- Bi₂MgO₅ (Pbca, #61): r2SCAN compression modulus 104 GPa
- AsO₄TlZn (P2₁, #4): r2SCAN formation energy from the elements -1.43 eV/atom
- Ge2VO6 (P42/mnm): r²SCAN+U formation energy from the elements -2.10 eV/atom
- Bi₃Sc₄Se (Cmmm, #65), gap: HSE06, wavelength: 248, period: 100, width: 30, height: 150: an index that was given by hand (remark: with an index that was given by hand) wire grid polarizer contrast ratio at 248 nm 25.3 dB, WGP transmittance at 248 nm 48 %, film n at 248 nm 1.63, film extinction coefficient at 248 nm 2.48
- AlTaO₄ (aluminum tantalate) (C2/m, #12): AMSET without the carriers' screening of phonons (r²SCAN's bands fitted to HSE06's, with spin-orbit coupling) p-type carrier mobility at 600 K computed with AMSET 1 cm² V⁻¹ s⁻¹, peak thermoelectric power factor (PF) for holes calculated with AMSET at 600 K 2.8 μW/(cm K²), AMSET thermopower at 600 K for 10¹⁹ cm⁻³ hole doping 550 uV/K, dimensionless figure of merit at 600 K, optimized over hole concentration, for an assumed phonon thermal conductivity 0.16, hole mobility μ_h at 600 K along the second-highest-mobility axis (AMSET) 1 cm² V⁻¹ s⁻¹, polar optical phonon scattering rate of holes in the pure crystal at 600 K 350.3 per ps
- wurtz-stannite CdLi₂S₄Sn: DD-RSH-CAM with spin-orbit coupling calculated excess of the smallest direct bandgap over the fundamental bandgap at the DD-RSH-CAM level 0.00 eV
- Al₄CN₂O (I4̄2m, #121): PBEsol, with the gap widened to HSE06's ε_∞ (scissor-corrected to the HSE06 gap) 4.5, static relative permittivity ε_r with the bandgap opened to match HSE06 9.1
- Se₄SiZn₂ (I4̄2m, #121): HSE06 calculated E_gap 3.04 eV
- ScPt6Sn (Fm-3m): r²SCAN, with independent particles film extinction coefficient at 248 nm 2.36, film n at 248 nm 1.56
- AsInTe₃ (R3m, #160): r²SCAN+rVV10 crystallographic density D_x 6.37 g/cm^3, energy above the convex hull of competing phases 42 meV/atom, cohesive energy E_c 2.80 eV/atom
- Cu₅GaP (P4/mmm, #123): r2SCAN elastic shear modulus 54 GPa, Young modulus 143 GPa
- C16 Zr2Ni (I4/mcm): r2SCAN formation energy from the elements -0.30 eV/atom [experiment: formation enthalpy -112 kJ/mol (powder, calorimetry)]